Simulation summary

compound; symmetry; system; functional; result; observed
UCuPO; P4/nmm; -; DFT-PBEsol; net magnetic moment 0.49 μB per atom; -
B3Si; Imma; -; B1WC; "calculated widest gap near the Fermi level 2.218 eV; calculated gap between filled and empty levels 2.218 eV"; band gap = 2.0 eV (diffuse reflectance)
ErCu2In; Fm-3m; (110) facet, t_film = 9.2 Å; DFT-PBEsol; net magnetic moment 0.64 μB per atom; -
Sc2Mn3Al; R-3m; -; vdW-DF-C09; density of states within about 0.4 eV of the Fermi level 1.008 states/eV per atom; -
TiTaSn; -; (001) film, about 7 Å thick, with Sb for the outermost Sn; optB86b-vdW; density of states within about 0.2 eV of the Fermi level 0.727 states/eV per atom; -
SrAl2S4 (strontium thioaluminate); Cccm; neutral antisite strontium on the aluminum sublattice (Sr_Al), 28-atom host supercell; SOGGA; "calculated widest gap near the Fermi level 2.373 eV; calculated gap between filled and empty levels 0.000 eV"; -
KNa2VSe4; -; (100) slab, thickness ≈ 11 Å, indices referred to the ordered cell; DFT (r2SCAN); ionization potential 5.81 eV; -
Fr4RbBr5; Immm; (010) facet, t_film = 7.3 Å; DFT (r2SCAN); electron affinity 1.15 eV; -
Hf2WSi2; P4/mbm; (101) facet, t_film = 13.0 Å; optPBE-vdW; density of states within about 0.2 eV of the Fermi level 0.477 states/eV per atom; -
RhPd8; I4/mmm; -; hybrid DFT (HSE06); calculated band gap 0.00 eV; -
ScPtGe; Pnma; (001) facet, t_film = 11.1 Å; HSE03; work function 3.46 eV; -
Ir3Ni5Si8; Cm; neutral vacancy on the iridium sublattice (V_Ir) (6-fold site), 32 atoms per supercell, pure elements as reference; r²SCAN+rVV10; formation energy 2.60 eV; -
Mg4ZrZn5; P4/mmm; -; DFT-PBEsol; formation energy -0.12 eV per atom; -
CeNiZn; P-62m; neutral antisite nickel on the cerium sublattice (Ni_Ce), 27-atom host supercell; hybrid DFT (HSE06); density of states within about 0.4 eV of the Fermi level 0.810 states/eV per atom; -
WMn2Pt9; P4/mmm; neutral vacancy on the platinum sublattice (V_Pt) (site 1 of 4), 24-atom host supercell; DFT (r2SCAN); "density of states within about 0.4 eV of the Fermi level 0.614 states/eV per atom; spin polarisation near the Fermi level 14.57 %; net spin moment of the cell 20.27 μB; largest spin moment on one atom 4.179 μB"; -
Yb3Cu4Si4; C2/m; substitutional arsenic impurity at the silicon site (As_Si) (6-fold site), 1 of 12 replaced; DFT (r2SCAN); "lattice constant a 7.741 Å; lattice constant b 13.53 Å; lattice constant c 4.121 Å; mean distance from the doped site to its 6 nearest neighbours 2.640 Å; change in volume per atom 0.741 %"; -